Calculated properties

NiCO$_3$ (R-3c) by WC -> net spin moment 0.00 μ_B/atom
Hf$_2$TiCrN$_4$ (P2/m) by r²SCAN+rVV10 -> net spin moment 0.24 μ_B/atom
Ni$_2$Cl$_3$Br (C2/m), +3% biaxial strain in the (001) plane, other dimensions held by DFT (LDA) -> net spin moment 0.67 μ_B/atom
Ta$_2$CrC$_3$ (Immm) by DFT-PBE -> net spin moment 0.37 μ_B/atom
VSn3S8 (P2/m) by PBE+D3(BJ) -> net spin moment 0.06 μ_B/atom
BiVN$_2$F$_2$ (Cmmm) by revTPSS -> net spin moment 0.19 μ_B/atom
MnSiN$_2$ (Pna2$_1$), +1% biaxial strain in the (010) plane by DFT (LDA) -> net spin moment 0.00 μ_B/atom
MnAl2Te4 (I-42m), +5.4% shear strain between [001] and [100] by HSEsol -> net spin moment 0.00 μ_B/atom
double perovskite Ca$_2$WCrO$_6$ by DFT-r2SCAN -> net spin moment 0.40 μ_B/atom
LiCrTiO$_4$ (Imma), +1.6% biaxial strain in the (010) plane by DFT (LDA) -> net spin moment 0.00 μ_B/atom
BaCdCr4O8 (Imm2) by PBE+U -> net spin moment 0.86 μ_B/atom
L12 FePd$_3$ by DFT-PBE -> net spin moment 1.08 μ_B/atom [experiment: saturation moment per atom = 1.09 μB (experimental moment per formula unit)]
MnFe2Co2Ni7 (Pmmm) by DFT-PBEsol -> net spin moment 1.36 μ_B/atom
CdMnTe$_2$ (Cm), +1.5% biaxial strain in the (001) plane, other dimensions held by DFT-PBE -> net spin moment 0.00 μ_B/atom
Sr2InNiO5 (Ima2) by DFT-r2SCAN -> net spin moment 0.13 μ_B/atom
EuTiO$_2$S (P4/mmm) by DFT-PBEsol -> net spin moment 1.37 μ_B/atom
CaMnSiO4 (Pnma) by PBE+U -> net spin moment 0.00 μ_B/atom
La$_2$MnFeO$_6$ (P2$_1$/c) by PBE+U -> net spin moment 0.00 μ_B/atom
alpha-Cr$_2$O$_3$, -0.75% uniaxial strain along [0001] by DFT (LDA) -> net spin moment 0.00 μ_B/atom
Mn3GaN (Pm-3m), +1.6% biaxial strain in the (001) plane, other dimensions held by DFT-PBEsol -> net spin moment 0.59 μ_B/atom
Li$_2$MnF$_6$ (P-3m1) by PBE+U -> net spin moment 0.33 μ_B/atom
FePd (R-3m) by AM05 -> net spin moment 1.58 μ_B/atom [experiment: FePd (alloy, Fm-3m): saturation moment per atom = 1.685 μB (magnetic induction)]
CoPtAl$_2$ (P4/mmm), +2% biaxial strain in the (001) plane by optB86b-vdW -> net spin moment 0.17 μ_B/atom
VSe$_2$ (P-3m1), +2.25% biaxial strain in the (0001) plane by DFT (LDA) -> net spin moment 0.00 μ_B/atom
MnS (P6$_3$/mmc), at 2 GPa by DFT-PBE -> net spin moment 1.02 μ_B/atom
SrRuO$_3$ (Imma), +4.5% shear strain between [010] and [100] by DFT-PBEsol -> net spin moment 0.36 μ_B/atom [experiment: unstrained SrRuO3 (orthorhombic perovskite, Pnma): saturation moment per atom = 0.28 μB]
Ni$_3$Sb$_4$O$_6$F$_6$ (I-43m) by DFT-r2SCAN -> net spin moment 0.10 μ_B/atom
TiBrCl (Fddd) by DFT-PBE -> net spin moment 0.67 μ_B/atom
Co$_5$Rh (Pmm2), on the lattice of Ru5Rh by DFT-PBE -> net spin moment 1.62 μ_B/atom
CuCoNi2 (P-6m2) by DFT-PBEsol -> net spin moment 0.69 μ_B/atom
Gd$_3$Pd$_2$SiAs$_2$ (Cmcm) by PBE+U -> net spin moment 2.69 μ_B/atom
TlMnO$_3$ (R3c) by DFT (LDA) -> net spin moment 0.71 μ_B/atom